At the HSEsol level, Ta3Mo5 [Fmmm] shows a mean atomic volume of 15.9 Å³/atom.
At the OFR2 level, ScZn2Ga [P4/mmm] shows a mean atomic volume of 16.1 Å³/atom.
At the r²SCAN+D3(BJ)+SOC level, Li2LaBiTe4 [P2/m] shows a mean atomic volume of 30.2 Å³/atom.
According to PET-OMAD-S (machine-learned potential), magnesium orthogermanate [No. 74] has a mean atomic volume of 10.4 Å³/atom. Experimentally, Mg2GeO4 (Fd-3m) has a volume of 10.01 Å³/atom (diffraction).
At the r2SCAN level, perovskite RbVF₃ shows a mean atomic volume of 14.5 Å³/atom. In experiments on it, the volume is 14.63 Å³/atom (diffraction).
According to HSE06, BaIr₂Cd intermetallic [No. 166] has a mean atomic volume of 25.9 Å³/atom.
According to TM, Mg₄Au₄Cd₃Ga intermetallic [No. 215] has a mean atomic volume of 21.3 Å³/atom.
At the r2SCAN level, Ga₂BP₃ [No. 156] (-1.2% uniaxial deformation along [0001]) shows a mean atomic volume of 17.2 Å³/atom.